[DFT-PBEsol] Be2KBO3F2 (R32, rhombohedral), at 5 GPa: theoretical smallest direct gap = 7.157 eV [measured: Be2KBO3F2 (R32) at ambient pressure: optical gap 8.45 eV (UV absorption edge)]
[PBE+D3(BJ)] AlGa5As6 (P3m1, trigonal), under uniaxial strain of +1.6% in the [1-100] direction, other dimensions fixed (remark: doubtful: the gap is so narrow that the bands may be crossed or inverted): theoretical smallest direct gap = 0.115 eV
[PW91] Ti2SrBaO6 (Cm, monoclinic), -1% [100] uniaxial strain: theoretical smallest direct gap = 2.353 eV [measured: Ti2SrBaO6 (alloy, Pm-3m): smallest direct gap 3.96 eV (film, optical transmittance)]
[DFT-r2SCAN] SnCaO2 (P4mm, tetragonal): theoretical smallest direct gap = 2.243 eV